pristine β-Si3N4(0001), band of the antisymmetric deformation of CH3 bonded to N (the lower in wavenumber of 2 such; one mode per cell) at the reacting site after the step Hf(NEtMe)4 → Hf(NEtMe)3* + NEtMe*, 1.5 nm² per periodic cell
functional: GGA-PBEsol
remark: such values missed their lab check in r2SCAN+rVV10; the product may have lower forms
harmonic wavenumber: 1325 cm-1

clean Si(001)-2×1, reaction SnH4(g) → SnH3* + H* (dissociative adsorption; SnH3 goes to the Ge atom and H to the Si atom) at the two atoms of one dimer (bare Si and bare Ge), 2.36 nm² cell
functional: transition-state theory on rev-vdW-DF2//r2SCAN+rVV10
remark: r2SCAN+rVV10 missed its lab check on barriers; a barrierless path may exist
log10 of the rate of crossing the barrier in s⁻¹ (from the gas at 1 Torr, per free site, 800 °C): 4.4
log10 of the rate of crossing the barrier in s⁻¹ (from the gas at 1 Torr, per free site, 1000 °C): 4.2
log10 of the rate constant of crossing the barrier in s⁻¹ (from the adsorbed state, 400 °C): 11.4
log10 of the rate constant of crossing the barrier in s⁻¹ (from the adsorbed state, 600 °C): 11.6
log10 of the rate constant of crossing the barrier in s⁻¹ (from the adsorbed state, 800 °C): 11.7
log10 of the rate constant of crossing the barrier in s⁻¹ (from the adsorbed state, 1000 °C): 11.7

tetragonal TiBaO3 (P4mm), Ni in an interstitial position (Ni_i)
functional: DD-RSH-CAM
remark: the perfect host is probably unstable at 0 K; a lower state may be missing; this method missed its lab check on levels
emission width at 300 K (electron capture at charge +3): 0.65 eV

initially bare Ni(100), after adsorbing 12.5 H per nm², reaction 1/2 H2(g) → H(surface), 0.96 nm² cell
functional: rev-vdW-DF2//r2SCAN+rVV10
remark: r2SCAN+rVV10 missed its lab check; its electronic state is in doubt
mean reaction energy (from zero up to this coverage): -0.53 eV
mean reaction energy (from 8.3 per nm² up to this coverage): -0.54 eV

Hf interstitial inside the layer of free-standing monolayer 1T-HfS2
functional: dielectric-dependent range-separated hybrid r2SCAN
remark: the same atoms are lower as another defect; such values missed their lab check
transition level above valence band (+1/0): 2.26 eV
transition level below conduction band (+1/0): 0.79 eV
transition level relative to the vacuum level (+1/0): -5.23 eV

amorphous mixed oxide of indium, gallium and zinc in the atomic proportions 3:1:2, O atom (bonded to 1 In and 3 Zn; 3.50 Å from the defect) at interstitial H (charge -1; as a hydroxyl; nearest metals Zn at 2.4 Å, Zn at 2.4 Å, Zn at 2.6 Å, In at 2.6 Å and In at 2.7 Å)
functional: HSE06 on r2SCAN geometries
remark: such values missed their lab check; a learned potential made the glass; it may ionize in a larger cell; metals trap two of the electrons, and in HSE06 such forms are almost never as stable as charge +1
quadrupole coupling C_Q of ¹⁷O: 1.52 MHz

Ru(O)H + H channel of gas-phase Ru(O)H2 dissociation
functional: r2SCAN-D4//ωB97X-D3(BJ)
remark: not checked against measurements
bond dissociation energy at 0 K: 2.80 eV

amorphous mixed oxide of indium, gallium and zinc in the atomic proportions 1:1:2, In atom (bonded to 5 O; 3.54 Å from the defect) at an O vacancy holding one H (charge -1; as H on metal; the missing O was bonded to 1 In and 2 Zn; nearest metals Zn at 1.9 Å, Zn at 2.3 Å, Zn at 2.9 Å, In at 2.9 Å and Zn at 3.3 Å)
functional: HSE06 on r2SCAN geometries
remark: such values missed their lab check, which had only other elements; a learned potential made the glass; it may ionize in a larger cell; metals trap two of the electrons, and in HSE06 such forms are almost never as stable as charge +1; includes a lasting rearrangement of the glass
quadrupole coupling C_Q of ¹¹⁵In: -365 MHz

amorphous SiO2 surface bearing 4.1 OH groups per nm², (ethylcyclopentadienyl)(pyrrolyl)ruthenium adsorbed on a full inhibitor layer of bis(dimethylamino)dimethylsilane (bound by SiMe2(NMe2)2 + H* → SiC4H12N* + C2H7N; 2.1 per nm²), less one molecule per cell,, in-plane cell area 1.45 nm²
functional: r2SCAN+rVV10
remark: not checked against measurements; one patch of a glass that a learned potential made; the reference layer relaxed to a lower form; the slab has a lower form
molecular adsorption energy (negative if bound): -1.03 eV

reaction Co(CH3C(CH2)CH3)(tmeda)Cl* → Co(tmeda)Cl* + CH3C(CH2)CH3* on Al/Co-terminated CoAl(110), tmeda: tetramethylethylenediamine
functional: harmonic transition-state theory on optB88-vdW//rev-vdW-DF2
remark: the same calculation in rev-vdW-DF2 missed its lab check on barriers; a bond is so stretched that an adsorbate may be little more than its pieces; the barrier may be far too high, as the path may not begin at the reactant's lowest pose; no saddle, as the path falls straight to the products; further bonds break past the saddle
log10 of the forward rate constant in s⁻¹ (200 °C): 9.1
log10 of the forward rate constant in s⁻¹ (300 °C): 9.6
log10 of the forward rate constant in s⁻¹ (400 °C): 10.1

a single Bi adatom on Co(0001)
functional: RPBE
distance to the nearest Co atom (at its lowest site): 2.64 Å
height above the clean surface's outermost atom (at its lowest site): 2.20 Å
Bader charge (at its lowest site): 0.16 e
magnitude of its Hirshfeld spin moment (at its lowest site): 0.15 μB
energy in the hcp hollow less that in the fcc hollow: -0.001 eV

IrSi (111) surface (Pnma), outer planes as cut: Ir/Si/Ir/Si2 at depths of 0.0/0.8/1.1/1.2 Å, axes: 5.6 × 3.3 × 6.3 Å
functional: optB88-vdW//rev-vdW-DF2
remark: not checked against measurements
work function: 5.05 eV
experiment: IrSi (Pnma): work function 5.08 eV (photoemission in UHV)

C in-diffusion saddle point at the (111)-oriented Rh surface, carbon coverage 1.8 nm⁻², connecting the most favorable sites at most 2.15 Å and 2.15–4.3 Å beneath the surface
functional: rev-vdW-DF2
height of C above the clean surface's top atoms: -2.25 Å
distance from C to the nearest Rh: 1.81 Å
Bader charge of C: -0.35 e

TiN, substitutional Hf on the Ti site (HfTi)
functional: RPBE
remark: not checked against measurements
isotropic principal value of the elastic dipole (positive if it expands the crystal): 8.7 eV

TiBr2(a) → TiBr(a) + Br(a) on the Al-terminated (110) face of Al3Ti
functional: rev-vdW-DF2
remark: the program warned about an electronic state
Ti-Br distance in the transition state (breaking bond): 3.49 Å
magnitude of the transition state's imaginary frequency (rigid slab): 22 cm-1
net Bader charge on the adsorbate in the transition state: -0.33 e
zero-point correction to the forward barrier: -0.01 eV

a-MoO3 with 4.1 OH/nm² (Mo native oxide model), tetrakis(dimethylamido)hafnium adsorbed on a full inhibitor layer of acetic acid (bound by AcOH + OH* → C2H3O2* + H2O; 4.1 per nm²), less one molecule per cell,, in-plane cell area 1.46 nm²
functional: rev-vdW-DF2//r2SCAN+rVV10
remark: not checked against measurements; a structure isn't fully relaxed; its electronic state is in doubt; one patch of a glass that a learned potential made; the reference layer relaxed to a lower form
molecular adsorption energy (negative if bound): -1.33 eV

the reaction N(CH3)2* + N2H4* → HN(CH3)2* + NH2NH* on Mo(321)
functional: harmonic transition-state theory on r2SCAN+rVV10//rev-vdW-DF2
remark: the same calculation in rev-vdW-DF2 missed its lab check on barriers; a much lower path may exist
log10 of the forward rate constant in s⁻¹ (200 °C, per site at unit coverages): 0.3
log10 of the forward rate constant in s⁻¹ (300 °C, per site at unit coverages): 2.4
log10 of the forward rate constant in s⁻¹ (400 °C, per site at unit coverages): 3.9
log10 of the backward rate constant in s⁻¹ (300 °C, per site at unit coverages): 3.5

single gas-phase pair of neutral Ne and Ag atoms, lowest potential curve found, separated-atom asymptote set to zero
functional: scalar-relativistic r2SCAN
remark: not checked against measurements
interaction energy (1.8 Å apart): 2.296 eV
interaction energy (2 Å apart): 1.013 eV
interaction energy (2.2 Å apart): 0.456 eV
interaction energy (2.4 Å apart): 0.206 eV
interaction energy (2.6 Å apart): 0.090 eV
interaction energy (2.8 Å apart): 0.035 eV

2H-MoS2, H-F pair (H_i–F_S), 2H polytype, at the measured lattice, charge 0, Cs symmetry, local vibrational mode: the highest of 3, mainly a stretch of Mo-H
functional: r²SCAN
anharmonic fundamental wavenumber (along this mode alone): 2027 cm-1
anharmonic first-overtone wavenumber: 3971 cm-1
anharmonic fundamental wavenumber (with D in place of H): 1457 cm-1
anharmonic H/D wavenumber ratio: 1.391
anharmonic change of the wavenumber (from the harmonic one): -3.6 %

amorphous SiCN:H dielectric whose H atomic fraction is 21% (represented by Si46N32C26H28), reaction Si-N + NH3 → Si-NH2 + H-N of one molecule with one Si-N bond, at a single typical bond 1.73 Å long, where the attacked Si has 1 Si–H, 2 Si–N and 1 Si–C bonds and the leaving N has 3 N–Si bonds, the reacting one at 123° and 126° to the others
functional: r2SCAN on r2SCAN+rVV10 geometries
remark: the same calculation in r2SCAN+rVV10 missed its lab check on reaction energies; the glass is a bond-switching model; other bonds change too; this glass's gap and easiest reactions may be those of defects; the attacked bond doesn't fully break
reaction energy (from the free gas and the empty glass, negative if favourable): 1.93 eV

electron-induced ion-pair dissociation of gaseous W(CF3)Cl5 into CF3⁺ and WCl5⁻
functional: ωB97M-V//ωB97X-D3(BJ)
remark: not checked against measurements; far from the other functionals
thermochemical threshold energy at 0 K: 6.15 eV

monoclinic HfO2 (P21/c), In on Hf's site next to a vacancy of O, on the O site with 3 Hf neighbours at a mean 2.08 Å, net spin 0 μB at charge +1 and 1 μB at charge 0
functional: HISS
remark: one charge is never the lowest (negative U); the host also self-traps holes; such barriers missed their lab check, and real ones can be far lower
classical capture barrier from the configuration-coordinate curves (hole capture at charge 0): 1.76 eV
Marcus capture barrier (hole capture at charge 0): 1.47 eV

gaseous AlMeF2⁻, doublet, anion of: difluoro(methyl)aluminium
functional: ωB97X-D3(BJ)
zero-point energy: 1.073 eV
lowest harmonic wavenumber: 137 cm-1
highest harmonic wavenumber: 3104 cm-1

H-terminated Si(111) (one H per surface Si atom), gain peak (mostly the C-H stretch of CH2 bonded to C and N; the lower in wavenumber of 2 such) in the infrared difference spectrum (after less before, reacting groups only, field normal to the surface, 20 cm-1 line width) of the step Si-H* + Hf(NEtMe)4 → Si-Hf(NEtMe)3* + HNEtMe, 1.2 nm² per periodic cell
functional: r2SCAN+rVV10
remark: the product may have lower forms
harmonic wavenumber: 2943 cm-1

single W atom on unsupported pristine single-layer graphene at 2% equibiaxial tensile strain
functional: r2SCAN+rVV10
remark: not checked against measurements; assumes that the spin changes freely
barrier to pass through the sheet from where it lands: 4.99 eV

the aqueous conversion of [Cu(C2H7NO)(H2O)2]⁺ (T-shaped, singlet, ligand bound by 1 amine N, protonated at alcohol O) to [Cu(C2H7NO)(H2O)]⁺ (T-shaped, singlet, ligand bound by 1 alcohol OH and 1 amine N, protonated at coordinated alcohol O), balanced by liquid water; ligand, in any protonation state: ethanolamine
functional: LC-ωPBE-D3(BJ)/SMD//B3LYP-D4 with no outer waters
remark: not checked against measurements
standard Gibbs energy change at 25 °C: -13.7 kJ/mol

Pca2_1 Hf0.5Zr0.5O2 (100) slab in vacuum (6 cation layers), P ∥ c, alternating Hf/Zr planes, ε_biaxial = -1.5%, clean
functional: r2SCAN+rVV10
remark: not checked against measurements
spacing between cation layers 1 and 2 (counted from the polarization's positive face): 2.685 Å
spacing between cation layers 2 and 3 (counted from the polarization's positive face): 2.672 Å
spacing between cation layers 3 and 4 (counted from the polarization's positive face): 2.664 Å
spacing between cation layers 4 and 5 (counted from the polarization's positive face): 2.673 Å
spacing between cation layers 5 and 6 (counted from the polarization's positive face): 2.696 Å

amorphous Al2O3 surface bearing 7.2 OH groups per nm², reaction O-H* + GeCl4 → O-GeCl3* + HCl, surface cell area 1.11 nm², p = 10 Pa
functional: transition-state theory on ωB97M-V//r2SCAN+rVV10
remark: r2SCAN+rVV10 missed its lab check on sticking probabilities; includes a surface proton's move; one patch of a glass that a learned potential made; the slab has a lower form
Arrhenius activation energy of the reaction from the adsorbed state (250 °C): 0.28 eV
log10 of the rate constant of the reaction from the adsorbed state in s⁻¹ (250 °C): 9.8

rutile TiO2 with 1 Mg substituting for Ti and 1 Mg interstitial per 16 formula units, most stable of the configurations tested, unstressed, monoclinic Cm, axes as in ideal rutile with a ≤ b
functional: LDA
remark: the same calculation in r2SCAN+rVV10 missed its lab check; the rutile cell can't hold a distortion that may lower it; undoped rutile TiO2 comes out much too soft
soft-mode frequency along a: 136 cm-1
soft-mode frequency along b: 87 cm-1
soft-mode frequency along c: 223 cm-1
soft-mode share of the ionic permittivity along a: 0.22
soft-mode share of the ionic permittivity along b: 0.12
soft-mode share of the ionic permittivity along c: 0.30

the reaction Ni(PF3)2* → Ni(PF3)* + PF3* on Al/Ni-terminated NiAl(110)
functional: rev-vdW-DF2
Ni-P distance in the transition state (breaking bond): 2.59 Å
magnitude of the transition state's imaginary frequency (rigid slab): 63 cm-1
net Bader charge on the adsorbate in the transition state: -0.65 e
zero-point correction to the forward barrier: -0.02 eV

gaseous CuCp(CO), name: carbonyl(cyclopentadienyl)copper
functional: binary-encounter-Bethe (BEB) theory on Hartree-Fock orbitals with an ωB97M-V threshold
remark: not checked against measurements; Hartree-Fock's electronic state may differ from DFT's
electron-impact ionization rate coefficient (Maxwellian electrons, kT = 2 eV): 8e-16 m³/s
electron-impact ionization rate coefficient (Maxwellian electrons, kT = 3 eV): 4.4e-15 m³/s
electron-impact ionization rate coefficient (Maxwellian electrons, kT = 5 eV): 2.2e-14 m³/s
electron-impact ionization rate coefficient (Maxwellian electrons, kT = 10 eV): 1e-13 m³/s

H-terminated Ge(111) (one H per surface Ge atom), etch step (*Ge)2GeF2 + HF(g) + NH3(g) → (*Ge)GeF3 + *GeH + NH3(g) (HF breaking the Ge-Ge back bond, with NH3 as the proton's relay; once the site has reacted with 1 HF), A_cell = 1.25 nm²
functional: r2SCAN+rVV10
zero-point correction to the activation barrier (from the adsorbed state): -0.10 eV
zero-point correction to the transition-state energy (relative to the separated reactants): 0.06 eV
zero-point correction to the co-adsorption energy of both molecules before reaction: 0.16 eV
zero-point correction to the reaction energy (from the separated reactants to the separated products): 0.01 eV